First-principles data

wurtzite beryllium oxide [P63mc, No. 186] (under biaxial strain of +3.6% in the (0001) plane, other dimensions fixed) was studied in HSE06, where its calculated energy gap equals 8.49 eV. Measurements on unstrained BeO (P63mc) find a band gap of 10.6 eV.
Within LAK, In6GaAlN8 [P3m1, No. 156] is found to have a calculated energy gap of 1.03 eV.
MoAl2 [I41/amd] (at 2 GPa) was studied in PW91 (remark: doubtful: the average over energy may be far from the value at the Fermi level itself, and can even change the other way), where its DOS within ~0.4 eV of EF equals 0.775 states/eV per atom.
Within HSE06@PBE, Ga2S2Se [Imm2, No. 44] is found to have a calculated min. direct gap of 1.516 eV.
FeVAs2 [P-3m1, No. 164] was studied in PET-OMat-S (machine-learned potential) (remark: without LO-TO splitting), where its top zone-centre optical mode equals 284 cm⁻¹.
Within PBE, rutile tin dioxide (uniaxial [001] strain of -0.75%) (remark: without LO-TO splitting) is found to have a top zone-centre optical mode of 708 cm⁻¹. In experiments on unstrained SnO2 (rutile, P42/mnm), the highest zone-centre phonon is 779.5 cm⁻¹ (powder, 80 K, Raman spectroscopy).
Within r2SCAN, LuScAl2O6 [R3, No. 146] is found to have a volume per atom of 9.9 Å3/atom.
A sheet of NbW2S6 (+1% biaxial strain in its plane) was studied in MACE-MPA-0 (machine-learned potential), where its energy difference ΔE with respect to the unstrained lattice equals 2.739 meV/atom and its average in-plane stress (tensile positive) equals 1.412 N/m.
Within HSE06@PBE, InGaAl2O6 [R3, No. 146] is found to have a calculated energy gap of 4.63 eV.
Al4Te2SeS [Cm, No. 8] was studied in PET-OMAD-S+D3(BJ) (machine-learned potential) (remark: without LO-TO splitting), where its top zone-centre optical mode equals 450 cm⁻¹.
Fe3Ag2Co3Ga2 [P4mm] was studied in PBE, where its density ρ equals 8.613 g/cm3, its avg. NN distance rNN equals 2.562 angstrom, its unit-cell edge length a equals 2.850 angstrom, its c lattice constant equals 16.60 angstrom and its average Ag-site bond length (14 nearest neighbors) equals 2.966 angstrom.
Within LDA (VWN), Pt2Mo-type VNi2 [Immm] (at 1.5 GPa) is found to have a DOS within ~0.2 eV of EF of 0.890 states/eV per atom and an average vF of 3.381 10⁵ m/s.
Within PET-MAD-S 1.6 (machine-learned potential), aluminum (Al) [Fm-3m, No. 225] is found to have a bulk modulus B0 of 83 GPa. Measurements on it find a bulk modulus of 75 GPa (pure, soft).
Within PBE, monoclinic zirconium dioxide [P21/c, No. 14] (under biaxial strain of +2% in the (001) plane, other dimensions fixed) is found to have a calculated min. direct gap of 3.559 eV. Experimentally, unstrained ZrO2 (monoclinic, P21/c) has a smallest direct gap of 5.3 eV (electron energy loss spectroscopy).
Within rVV10, W2Se3Te [P-3m1, No. 164] (sheared by +1.8% between the [1-100] and [11-20] axes) is found to have an avg. NN distance rNN of 2.603 angstrom, a minimum first-shell coordination distance d_min of Se of 2.572 angstrom and a longest Se–neighbour distance in the first coordination sphere of 2.593 angstrom.
ScBN2 [R3, No. 146] was studied in PBE+D3(BJ), where its volume per atom equals 11.7 Å3/atom.